| formula | space group | system | theory | remark | result | observed |
|---|---|---|---|---|---|---|
| Sr5V5Si6 | No. 8 | - | GGA-PBEsol | - | average distance from the V site to its first coordination shell 2.511 Å | - |
| Be4AgZn | No. 216 | - | GGA-PBEsol | - | volume 10 Å³/atom | - |
| Hg3SSeTe | No. 156 | (0001) in-plane biaxial strain of -0.8% | GGA-PBE | - | ε⊥ (normal to the (0001) plane) 0.619 % | - |
| Sr2CaTi2O7 | I4mm | - | GGA-PBE | - | theoretical Eg^dir 2.179 eV | - |
| YSc2In2N5 | No. 160 | - | MACE-MPA-0 (machine-learned potential) | - | B0 169 GPa | - |
| CoNi3Si8 | No. 221 | (001) in-plane biaxial strain of +1% | r²SCAN | - | elastic strain energy 1.709 meV per atom; average in-plane stress (tensile positive) 2.316 GPa | - |
| Pt5SnSi | No. 123 | - | DFT-LDA | - | heat of formation -0.6 eV atom⁻¹ | - |
| Y-123 (YBa2Cu3O7) | - | -4.5% (010) biaxial strain, out-of-plane dimension fixed | r2SCAN+rVV10 | - | density of states within about 0.4 eV of the Fermi energy 0.231 states/eV per atom | - |
| Zn2Ge3Cu3O8 | No. 99 | - | rev-vdW-DF2 | doubtful | density of states within about 0.4 eV of the Fermi energy 0.280 states/eV per atom; spin polarisation in the vicinity of the Fermi level -2.73 % | - |
| ilmenite-type LiNbO3 | R-3 | - | DFT-LDA | - | density 4.630 g/cm3; mean nearest-neighbour (NN) spacing 1.924 Å; unit cell dimension a 5.148 Å; lattice parameter c 13.86 Å; shortest Nb nearest-neighbor distance 1.881 Å | a = 5.212, c = 14.356 Å (powder, Powder X-ray Rietveld refinement); LiNbO3 (R3c): density = 4.64 g/cm³ (298 K) |
| GaAl2BN4 | No. 25 | - | rev-vdW-DF2 | - | volume 14 Å³/atom | - |
| ReMoS3Se | No. 156 | - | DFT-LDA | - | density of states within about 0.2 eV of the Fermi energy 0.384 states/eV per atom | - |
| Mg3As2 | No. 224 | +2.4% (001) biaxial strain, out-of-plane dimension fixed | PBE0 | - | theoretical Eg^dir 1.933 eV | unstrained Mg3As2 (cubic, Ia-3): band gap = 2.6 eV |
| ThC12 | Fm-3m | - | PET-OMat-S (machine-learned potential) | - | heat of formation 1.9 eV atom⁻¹ | - |
| GaN | - | - | GGA-PBE | without LO-TO splitting | ω_max(Γ) 677 cm^-1 | highest zone-centre phonon = 692 cm⁻¹ (300 K, inelastic x-ray scattering) |
| Fe2Ni3 | No. 166 | (0001) in-plane biaxial strain of +1.5% | GGA-PBEsol | - | unit cell dimension a 2.504 Å; lattice parameter c 30.23 Å; density 8.736 g/cm3; mean nearest-neighbour (NN) spacing 2.455 Å; minimum first-shell distance around Ni 2.451 Å; distance from nickel to the furthest atom in its first coordination sphere 2.504 Å | - |
| Sr2MoReO6 | No. 225 | - | SCAN | - | density of states within about 0.2 eV of the Fermi energy 0.325 states/eV per atom | - |
| fluorite-type SrCl2 | Fm-3m | +1% biaxial strain in the (001) plane | GGA-PBEsol | - | lowest zone-centre optic mode frequency (negative when imaginary) 135.0 cm^-1; average high-frequency dielectric constant 2.995; long-wavelength index of refraction (isotropic average) 1.731; ne − no -0.003 | unstrained SrCl2 (Fm-3m): refractive index = 1.65 (at 589 nm); unstrained SrCl2 (fluorite, Fm-3m): electronic permittivity = 2.72 |
| KEuHfWO6 | F-43m | - | PW91+U | - | total magnetic moment per atom 0.7 μ_B/atom | - |
| TaIrSi2 | Pmn21 | +1.5% biaxial strain in the (001) plane | GGA-PBE | - | volume 15 Å³/atom | - |
| W4Mo3N7 | No. 187 | (11-20) in-plane biaxial strain of -1.2% | r²SCAN | - | ε⊥ (normal to the (11-20) plane) 0.825 % | - |
| ordered Ge0.1875Si0.8125 | No. 8 | (001) in-plane biaxial strain of +0.8% | GFN1-xTB (tight binding) | - | directionally averaged hole effective mass (harmonic mean) 0.278 m₀; elastic strain energy 1.271 meV per atom; average in-plane stress (tensile positive) 1.130 GPa | - |
| PbZrN2 | No. 156 | external pressure of 4.5 GPa | r2SCAN+rVV10 | - | theoretical Eg^dir 0.986 eV | - |
| MgH4O2Cl2 | No. 12 | - | GGA-PBE | - | minimum first-shell distance around Cl 2.206 Å; distance from chlorine to the furthest atom in its first coordination sphere 2.206 Å | - |